Calculated properties

crystal & space group & case & method & remark & V/N [Å3/atom] & measured \\
\hline
AgCs$_{5}$O$_{2}$Te & #123 & - & PBE0 & - & 39.5 & - \\
Ba$_{2}$Se$_{3}$Sr$_{2}$Te & #139 & pressure: 8 GPa & HSE06 & - & 30.7 & - \\
AgCa$_{2}$LuTe$_{4}$ & #10 & - & PBEsol & - & 29.1 & - \\
NiV & #166 & - & r2SCAN+rVV10 & - & 11.7 & - \\
germanium(IV) selenide (GeSe$_{2}$) & #194 & - & rev-vdW-DF2 & - & 22.0 & - \\
AuInNi$_{2}$ & #225 & - & r2SCAN & - & 14.4 & - \\
Mo$_{2}$S$_{2}$Se$_{4}$Ti & #164 & - & r2SCAN+rVV10 & - & 20.0 & - \\
V6Ru7 & R-3m & -0.75% uniaxial strain along [0001] & r2SCAN & - & 13.4 & - \\
Mo4Ru6CoNi & Cm & -0.75% uniaxial strain along [001] & PBEsol & - & 13.5 & - \\
Cu$_{6}$GeO$_{8}$ & #225 & pressure: 6 GPa & optB88-vdW & - & 12.3 & - \\
Al$_{2}$CCd & #194 & - & AM05 & - & 14.3 & - \\
reidite (ZrSiO4) & I41/a & -0.75% biaxial strain in the (110) plane & CHGNet 0.3.0 (machine-learned potential) & - & 10.1 & unstrained ZrSiO4 (I41/a): volume = 10.09 Å³/atom (diffraction) \\
V6MnCo & Cmmm & - & r2SCAN+rVV10 & - & 12.1 & - \\
CaCoGe$_{2}$Ni & #119 & under biaxial strain of -1% in the (001) plane & PET-OMat-S (machine-learned potential) & - & 16.4 & - \\
AuNiSb$_{4}$ & #123 & - & PET-OMat-S (machine-learned potential) & - & 24.6 & - \\
HoNaS$_{2}$ & #166 & - & PBEsol & not the ground state & 21.9 & volume = 22.39 Å³/atom (293 K, diffraction) \\
AgGe$_{2}$Te$_{3}$ & #12 & ordered variant in Immm & PBEsol & - & 24.5 & - \\
cabriite (CuPd$_{2}$Sn) & - & - & PET-MAD-S 1.6 (machine-learned potential) & - & 15.5 & - \\
Ti2Pt3S4Se6 & P3m1 & - & rev-vdW-DF2 & - & 20.5 & - \\
HfNb$_{11}$ & #71 & - & PBEsol & - & 17.7 & - \\
B$_{4}$PtV$_{3}$ & #47 & - & SG4 & - & 9.3 & - \\
Al7PSb6 & I-4m2 & - & HSE06 & - & 27.9 & - \\
BaAl2PbO6 & R-3 & - & r2SCAN & - & 14.9 & - \\
HfPtSe$_{6}$Sn & #156 & - & rev-vdW-DF2 & - & 24.1 & - \\
FeZn & P4/mmm & - & MS-PBEl & - & 12.4 & - \\
wurtzite-stannite Cu$_{2}$MnSe$_{4}$Si & - & - & MACE-MPA-0 (machine-learned potential) & - & 22.2 & - \\
C$_{3}$H$_{20}$Cl$_{2}$N$_{2}$O$_{5}$Pt & #2 & pressure: 2 GPa & HSE06+D3(BJ) & - & 8.1 & C3H20Cl2N2O5Pt (P-1) at ambient pressure: volume = 9.32 Å³/atom (150 K, diffraction) \\
CaHfNa$_{2}$Te$_{4}$ & #10 & - & PBEsol & - & 29.6 & - \\
AgCu$_{12}$Ge$_{2}$Ni & #44 & - & r2SCAN & - & 12.2 & - \\
D019 Fe3Ga & P63/mmc & -2% biaxial strain in the (0001) plane & CHGNet 0.3.0 (machine-learned potential) & - & 11.8 & unstrained Fe3Ga (Pm-3m): volume = 12.45 Å³/atom (diffraction) \\
Fe$_{2}$GaTi & #123 & - & MACE-MPA-0 (machine-learned potential) & - & 12.5 & Fe2GaTi (Fm-3m): volume = 12.54 Å³/atom (diffraction) \\
Fe$_{7}$Pd$_{3}$ & #12 & - & PBEsol & - & 12.5 & - \\